Calculated properties

Crystal  Space group  Theory  Remark  Result  expt.
LaPd2Al3  P6/mmm  r2SCAN  -  theoretical density 6.44 g cm⁻³; E_compound − E_competing phases -41 meV per atom; atomisation energy per atom 4.70 eV atom⁻¹; DOS at EF 0.42 per eV per atom  -
silver Σ5(310) tilt boundary with boron and oxygen impurities  -  Ours   (PBE)  -  γGB -1.82 J/m2; work of separation 0.695 J/m2; excess volume per GB area ΔV/A 1.17 Å  -
SrPbSe2  R-3m  HSE06  -  computed E_gap 2.11 eV  -
cadmium gallate  Pnma  r2SCAN  -  E_f -1.82 eV atom⁻¹  CdGa2O4 (Fd-3m): formation enthalpy -1356 kJ/mol (298 K, Kubaschewski's thermochemical tables)
L10 PtZn(1 0 2)  P4/mmm  PBE  -  work function 4.62 eV  -
Au on Pd(100) at −2% strain, at 320 K and 0.5 ML/s  -  PBE barriers and bonds in kinetic Monte Carlo  -  log10 of the island density in cm⁻² 12.77; uncoated seed fraction at a nominal thickness of 1 ML 5.22 %  -
BaPb3  Pm-3m  r2SCAN+rVV10  -  E_f -0.48 eV atom⁻¹  BaPb3 (R-3m): formation enthalpy -42 kcal/mol, or -0.455 eV/atom (298 K)
Cs2Zn(CO3)2  I-42d  a hybrid's calculation of manganese's light (HSE06 ΔSCF on r2SCAN+U's structure, scaled to measurement)  -  photon energy of Mn(II) emission 2.21 eV  -
Rb2SiS3  C2/m  r2SCAN+rVV10  -  theoretical density 2.81 g cm⁻³; E_compound − E_competing phases -40 meV per atom; atomisation energy per atom 3.94 eV atom⁻¹  -
Na2B3N3S  P321  r2SCAN+rVV10  -  E_f -1.29 eV atom⁻¹  -
3C-AlN (20 µm thick, doping 5e15 cm⁻³)  -  Quantum ESPRESSO (PBE)  -  VBD 3610 V; log10(J_tunnel) at VBR -14.2 A/cm²; field at which an electron creates 10⁴ electron–hole pairs per centimetre travelled 23.6 MV/cm; Eth,h 3.92 eV  -
SnSe doped to 10^18.56 cm⁻³ with sodium and grown at 300 °C with the anion chemical potential a fraction 1 of the way from the anion-poor to the anion-rich limit  -  HSE (33% exact exchange) defect energies in mass action  in holes, at the solubility limit  log10 of the doping limit in cm⁻³ 18.76  -
FeWN2  P63/mmc  r2SCAN  -  volume per atom 9.8 Å³ per atom  -
Tl3VSe4  I-43m  r2SCAN+rVV10  -  theoretical density 7.05 g cm⁻³; E_compound − E_competing phases -48 meV per atom; atomisation energy per atom 3.48 eV atom⁻¹  -
SnS doped to 10^20.4 cm⁻³ with thallium and grown at 700 °C with the anion chemical potential a fraction 1 of the way from the anion-poor to the anion-rich limit  -  Ours   (r2SCAN)  -  log10 of the free hole concentration p in cm⁻³ 20.53; common logarithm of the compensating charge per cubic centimetre 17.18; log10 of the solubility limit in cm⁻³ 20.64; thermodynamic supersaturation -0.100 eV  -
Tl2Mg2Te3  R-3m  r2SCAN+rVV10  -  theoretical density 6.59 g cm⁻³; atomisation energy per atom 2.94 eV atom⁻¹; DOS at EF 0.035 per eV per atom  -